L10 NiCu [P4/mmm]
functional: PW91
mean Fermi velocity: 2.792 10⁵ m/s

VSbCl [P3m1]
functional: PBE+D3(BJ)
remark: not the ground state
mean Fermi velocity: 1.917 10⁵ m/s
largest spin moment on one atom: 0.965 μB

fluorite-type TbH2, ε_biax = -1.5% in the (111) plane
functional: PBEsol
remark: not the ground state
mean Fermi velocity: 0.586 10⁵ m/s
spin polarisation near the Fermi level: -92.91 %
largest spin moment on one atom: 5.780 μB
energy relative to the unstrained cell: 2.829 meV/atom
mean in-plane stress, positive in tension: -2.715 GPa
measured: unstrained TbH2 (Fm-3m): ordered moment 7.6 μB (for Tb, 4.6 K, neutron diffraction)

Te [C2/m]
functional: MS2
mean Fermi velocity: 5.783 10⁵ m/s

AuGaO2 [P4mm]
functional: r2SCAN+D3(BJ)
mean Fermi velocity: 2.203 10⁵ m/s

PdCrO2 delafossite
functional: PBEsol
remark: not the ground state
mean Fermi velocity: 2.769 10⁵ m/s
largest spin moment on one atom: 2.607 μB
measured: ordered moment 2.2 μB (for Cr, at 2 K, by neutron diffraction, on a single crystal)

LiCu [Pm-3m]
functional: PBE
remark: doubtful
mean Fermi velocity: 9.165 10⁵ m/s

TiS2 [P-3m1], +0.5% biaxial strain in the (0001) plane
functional: PBEsol
mean Fermi velocity: 3.393 10⁵ m/s

ZrNbMo2 [P2/m]
functional: PBEsol
remark: doubtful
mean Fermi velocity: 4.446 10⁵ m/s

CoCu3 [Pmm2]
functional: PBEsol
remark: doubtful
mean Fermi velocity: 2.849 10⁵ m/s

BaSi [Cmcm], +3% biaxial strain in the (001) plane, other dimensions held
functional: PBEsol
remark: doubtful
mean Fermi velocity: 3.052 10⁵ m/s

AlVGe2 [R3m]
functional: TPSS
mean Fermi velocity: 2.304 10⁵ m/s

Ru2PtNi [P3m1]
functional: SCAN
mean Fermi velocity: 3.433 10⁵ m/s

PtAu [P-6m2], +2.25% biaxial strain in the (0001) plane, other dimensions held
functional: r2SCAN
mean Fermi velocity: 7.382 10⁵ m/s
energy relative to the unstrained cell: 23.10 meV/atom
mean in-plane stress, positive in tension: 9.429 GPa

Cr3Ge [Pm-3m], ε_biax = -1.5% in the (111) plane
functional: PBEsol
mean Fermi velocity: 2.305 10⁵ m/s
energy relative to the unstrained cell: 5.676 meV/atom
mean in-plane stress, positive in tension: -4.735 GPa

MnFeNi2 [P4/mmm]
functional: PBEsol
remark: not the ground state; doubtful
mean Fermi velocity: 2.389 10⁵ m/s

ordered In0.5Ga0.5As [R-3m]
functional: PBEsol
remark: doubtful
mean Fermi velocity: 7.946 10⁵ m/s

In2CO [P4/mmm]
functional: PBEsol
mean Fermi velocity: 7.986 10⁵ m/s

CoSe [P6_3/mmc]
functional: LDA
remark: doubtful
mean Fermi velocity: 3.287 10⁵ m/s

ordered Zr0.5Ti0.5Si [Cmmm]
functional: LDA
remark: doubtful
mean Fermi velocity: 3.920 10⁵ m/s

PbTiCSn [Pmm2], at 2 GPa
functional: PBE+D3(BJ)
remark: doubtful
mean Fermi velocity: 4.039 10⁵ m/s

IrRhCo2 [P2/m]
functional: LDA
remark: doubtful
mean Fermi velocity: 2.210 10⁵ m/s

L12 Fe3Au
functional: r2SCAN
remark: doubtful
mean Fermi velocity: 3.053 10⁵ m/s

RuPtPdNi [Pmmm], [001], [010] shear strain component = +3%
functional: PBEsol
remark: doubtful
mean Fermi velocity: 2.977 10⁵ m/s